PBE predicts that a sheet of Y2C2IBr (+3% uniaxial strain in its plane, at right angles to a shortest lattice vector, other dimensions held) has an E(ε) − E(0) of 3.468 meV/atom and a uniaxial stress (tension positive) of 1.852 N/m.

PBE predicts that cubic SrTiO3 (space group Pm-3m) (at 4 GPa) (remark: without LO-TO splitting) has a highest-frequency Γ mode without LO–TO splitting of 531 cm⁻¹. As measured, SrTiO3 (cubic perovskite, Pm-3m) at ambient pressure has a highest zone-centre phonon of 546.1 cm⁻¹ (single crystal, 300 K, FTIR reflectivity).

HSE06@PBE gives monoclinic InGaAl2O6 (space group Cm) a calculated band-gap energy of 4.2 eV.

PBE+D3(BJ) gives beta-bismuth monoiodide (+3.6% biaxial strain in the (100) plane) (remark: doubtful: the gap is so narrow that the bands may be inverted) a me* of 0.11 m_0. In the lab, BiI (C2/m) shows an electron mass of 0.15 m_e (2.6e+18 carriers per cm³, in the basal plane, Shubnikov-de Haas cyclotron mass).

PBE gives monoclinic zinc hexafluorostannate (ZnSnF6) (space group Pm) (-4.5% biaxial strain in the (100) plane) a d_max from Zn to its first coordination shell of 2.063 Å and a (100) out-of-plane strain of 2.468 %.

PBEsol gives monoclinic TaNbSb2O10 (space group Pm) a ΔHf of -2.1 eV/atom.

TPSS gives orthorhombic Ti2CN (space group Pmmm) (P4/mmm order) (remark: doubtful: it includes the strain energy of another functional's geometry) a total energy with respect to the Pmmm-ordered phase of -14.15 meV/atom.

MACE-MPA-0 (machine-learned potential) gives tetragonal Mn6Zn2CSe (space group P4/mmm) a second-order elastic constant C44 of 10.12 GPa and a Poisson's ratio (Voigt–Reuss–Hill average) of 0.335.

r²SCAN gives NbMoRu6 (space group P4/mmm) (+1% biaxial strain in the (001) plane) a V/N of 14 Å³/atom.

PBEsol predicts that tetragonal aluminum phosphate (AlPO4) (space group I-4) has a lattice constant a of 5.051 Å, a unit cell dimension c of 7.417 Å and a crystal density of 2.141 g/cm3. As measured, AlPO4 (berlinite, P3121) has a density of 2.616 g/cm³ (X-ray cell).

PBE gives trigonal diniobium carbide (Nb2C) (space group P-3m1) (at 3 GPa) (remark: doubtful) a free-carrier plasma energy averaged over all directions of 3.046 eV and a c-axis Drude plasma frequency of 3.168 eV.

PBE+D3(BJ) predicts that orthorhombic Zn5Se3Te2 (space group Imm2) has a harmonic mean of the directional hole effective masses of 0.393 m_0.